Computed values

Compound & Symmetry & Case & Theory & Remark & Result & measured \\
\hline
Na$_{3}$B$_{2}$Ta$_{2}$NbO$_{12}$ & Amm2 & - & SevenNet-l3i5 (machine-learned potential) & - & lowest optical phonon frequency at Γ (imaginary shown as negative) -88.19 1/cm & - \\
β-SnTe & - & - & r2SCAN meta-GGA & - & atomic volume 32.1 A^3/atom & volume = 31.45 Å³/atom (diffraction) \\
AuInBr$_{4}$ & P3m1 & - & PBE+D3(BJ) & - & ΔE$_{f}$ -0.49 eV/atom & - \\
MgMn2Te3 & P-3m1 & - & HSEsol & - & computed smallest direct gap 2.104 eV; largest single-site spin moment (m$_{max}$) 4.462 Bohr magnetons & - \\
Zr$_{3}$GeO$_{8}$ & P2/m & - & rigid-ion Morse (force field) & - & lowest optical phonon frequency at Γ (imaginary shown as negative) -26.78 1/cm & - \\
PbF$_{2}$ & Fm$\bar{3}$m & - & DFT (PBEsol) & - & ⟨ε$_{∞}$⟩ 3.340; long-wavelength index of refraction (isotropic average) 1.828; refractive index difference n$_{e}$ − n$_{o}$ 0.000 & electronic permittivity = 2.9 (fluorite, approximate value), refractive index = 1.818 (cubic, single crystal, at 400 nm) \\
Fe$_{3}$Mn$_{6}$GeSi$_{2}$ & P$\bar{3}$m1 & (0001) plane strained biaxially by -1.5% & MACE-MPA-0 (machine-learned potential) & - & atomic volume 11.2 A^3/atom & - \\
wurtzite SiC & - & (0001) plane strained biaxially by +1.5% & DFT (PBEsol) & - & atomic volume 10.6 A^3/atom & unstrained SiC (P63mc): volume = 10.34 Å³/atom (diffraction) \\
LaYAl$_{2}$O$_{6}$ & P4/mmm & pressurized to 5 GPa & DFT (PBE) & - & atomic volume 10.5 A^3/atom & - \\
Al$_{2}$NP & P3m1 & (10$\bar{1}$0) plane strained biaxially by -1.5% & MACE-MPA-0 (machine-learned potential) & - & atomic volume 15.0 A^3/atom & - \\
cubic SrF$_{2}$ & - & (110) in-plane biaxial strain of +1%, no out-of-plane cell relaxation & r2SCAN meta-GGA & without LO-TO splitting & highest-frequency Γ mode without LO–TO splitting 285 1/cm & unstrained SrF2 (fluorite, Fm-3m): highest zone-centre phonon = 383 cm⁻¹ (300 K) \\
VCuO$_{4}$ & Imma & [001] axis strained uniaxially by +1% & PET-OMat-S (machine-learned potential) & - & strain-induced change in total energy 0.132 meV per atom; uniaxial stress (+ tensile, − compressive) 0.362 GPa & - \\
SiSn & P63mc & - & PET-OMAD-S (machine-learned potential) & - & atomic volume 26.9 A^3/atom & - \\
BaSr2Sn3O9 & P4/mmm & - & DFT (PBEsol) & - & unit-cell edge length a 4.084 Å; lattice constant c 12.25 Å; mass per unit volume 6.604 g cm⁻³; average distance from each atom to its closest neighbor 2.205 Å; shortest Sn–neighbor distance in the first coordination shell 2.027 Å; largest Sn–ligand distance in the first coordination shell 2.069 Å & - \\
CaMn$_{2}$P$_{2}$ & P$\bar{3}$m1 & FM state & AM05 & - & electronic DOS in a window of about ±0.4 eV centered on the Fermi energy 0.742 states/eV per atom; spin polarization P close to the Fermi level -2.67 %; largest single-site spin moment (m$_{max}$) 1.594 Bohr magnetons & - \\
GaAlN$_{2}$ & P3m1 & - & DFT (PBEsol) & - & computed bandgap 2.38 eV & - \\
Hf2Ti2N3 & R3m & - & MACE-MPA-0 (machine-learned potential) & - & arithmetic mean of the Voigt and Reuss shear moduli 104.6 GPa; isotropic Young's modulus in the Voigt–Reuss–Hill (VRH) scheme 271.8 GPa; elastic modulus C$_{11}$ 421.2 GPa; elastic modulus C$_{12}$ 133.7 GPa; elastic modulus C$_{13}$ 130.0 GPa; elastic modulus C$_{33}$ 401.2 GPa & - \\
MgSc$_{2}$O$_{4}$ & I4/mmm & - & r2SCAN meta-GGA & - & ΔE$_{f}$ -3.18 eV/atom & - \\
TaIrSi$_{2}$ & Pmn2$_{1}$ & (001) plane strained biaxially by +3% & DFT (PBE) & - & electronic DOS in a window of about ±0.2 eV centered on the Fermi energy 0.452 states/eV per atom; strain-induced change in total energy 22.39 meV per atom; average in-plane normal stress (+ tensile, − compressive) 7.741 GPa & - \\
alpha-FeSO$_{4}$ & Cmcm & uniaxial ε_[100] = +2.4%, ε$_{⊥}$ = 0 & HSE03 & - & largest single-site spin moment (m$_{max}$) 3.723 Bohr magnetons & unstrained FeSO4 (CrVO4 type, Cmcm): ordered moment = 4.1 μB (for Fe) \\
NbSiC2 & P63mc & at 12 GPa & PET-OMAD-S (machine-learned potential) & - & atomic volume 11.6 A^3/atom & - \\
Al$_{2}$PCl & P3m1 & - & DFT (PBEsol) & doubtful: it includes the strain energy of another functional's geometry & ΔE$_{f}$ -0.23 eV/atom & - \\
gamma-Zn$_{3}$P$_{2}$O$_{8}$ & P2$_{1}$/c & [010] axis strained uniaxially by +2% & DFT-LDA & - & orientationally averaged effective hole mass (harmonic average) 2.232 m_e & - \\
Ga$_{2}$AlN$_{3}$ & I$\bar{4}$m2 & - & DFT (PBE) & - & bulk modulus K 178 GPa & - \\
Nd$_{2}$CuO$_{4}$ & I4/mmm & - & HSE06 hybrid DFT & - & magnetic moment 0.85 μ_B/atom & - \\
CuCrS2 & R-3m & -3% uniaxial strain along [0001] & DFT (PBE) & - & largest single-site spin moment (m$_{max}$) 2.981 Bohr magnetons & unstrained CuCrS2 (R3m): ordered moment = 2.37 μB (for Cr, by neutron diffraction) \\
InSb-I & - & (001) plane strained biaxially by +3% & DFT (PBEsol) & - & mass per unit volume 5.526 g cm⁻³; average distance from each atom to its closest neighbor 2.850 Å; shortest In–neighbor distance in the first coordination shell 2.850 Å; largest In–ligand distance in the first coordination shell 2.850 Å; lattice strain perpendicular to the (001) planes -3.379 % & unstrained InSb (F-43m): density = 5.775 g/cm³ (298 K) \\
LaMn$_{12}$B$_{6}$ & R$\bar{3}$m & - & DFT (PBE) & - & unit-cell edge length a 9.603 Å; lattice constant c 7.542 Å & - \\
purple plague (AuAl2) & Fm-3m & - & DFT-LDA & - & atomic volume 17.7 A^3/atom & volume = 18.00 Å³/atom (diffraction) \\
corundum-type Rh$_{2}$O$_{3}$ & - & - & WC & - & computed bandgap 0.59 eV & band gap = 1.4 eV (I) \\
W$_{5}$MoN$_{6}$ & P$\bar{6}$m2 & (0001) plane strained biaxially by +1.5% & r2SCAN meta-GGA & - & computed bandgap 0.00 eV & - \\
low cristobalite (SiO$_{2}$) & - & - & revPBE+D3 & - & atomic volume 12.6 A^3/atom & volume = 14.35 Å³/atom (diffraction) \\